When ZrO2 (P42/nmc) is measured, the volume is 11.16 Å³/atom (diffraction). Within DFT-PBE, ZrO2 (space group P42/nmc) is found to have a volume of 11.5 Å³ per atom.